rhombohedral As2F12LiNa (#166) / DFT (PBE) / mean atomic volume: 15.5 A^3/atom
rhombohedral PbAl2ZrO6 (lead aluminum zirconium oxide) (#155) / SevenNet-l3i5 (machine-learned potential) / mean atomic volume: 10.7 A^3/atom
rhombohedral AsGa2In3P4 (#160) / SevenNet-0 (machine-learned potential) / mean atomic volume: 24.7 A^3/atom
Ga3InO6 (Cm), at 7.5 GPa / SevenNet-l3i5 (machine-learned potential) / mean atomic volume: 11.3 A^3/atom
monoclinic S2SeSn4Te (#6) / DFT-LDA / mean atomic volume: 25.9 A^3/atom
monoclinic ScGaO3 (scandium gallium oxide) (#8) / MACE-MPA-0+D3(BJ) (machine-learned potential) / mean atomic volume: 11.4 A^3/atom
HfZrSi2O8 (I-4m2) / PET-MAD-S 1.6 (machine-learned potential) / mean atomic volume: 10.9 A^3/atom
monoclinic ordered Mg0.75Zn0.25O (#12) / DFT (PBEsol) / mean atomic volume: 9.4 A^3/atom
trigonal C2Ge2Si3Ta (#156) / rVV10 / mean atomic volume: 15.7 A^3/atom
rhombohedral Pt-Ir-Al compound Pt3IrAl4 (#146) / PET-OMat-S (machine-learned potential) / mean atomic volume: 14.7 A^3/atom
natrite (sodium carbonate), +3% [001] uniaxial strain / PBE+D3 / mean atomic volume: 11.8 A^3/atom; vs experimental value: unstrained Na2CO3 (C2/m): volume = 11.52 Å³/atom (diffraction)
Sn2Si4CGe5 (P3m1) / DFT (PBE) / mean atomic volume: 22.4 A^3/atom
orthorhombic HfTa2NbO8 (hafnium tantalum niobium oxide) (#44), -2% [010] uniaxial strain / r2SCAN meta-GGA / mean atomic volume: 11.9 A^3/atom
monoclinic ordered Hf0.375Ti0.625N (#10), (001) in-plane biaxial strain of +1% / r2SCAN meta-GGA / mean atomic volume: 10.5 A^3/atom
hexagonal W-Pb compound WPb2 (#180) / CHGNet 0.3.0 (machine-learned potential) / mean atomic volume: 23.7 A^3/atom
GeSi2 (P3m1), -1.6% biaxial strain in the (11-20) plane / DFT (PBEsol) / mean atomic volume: 20.3 A^3/atom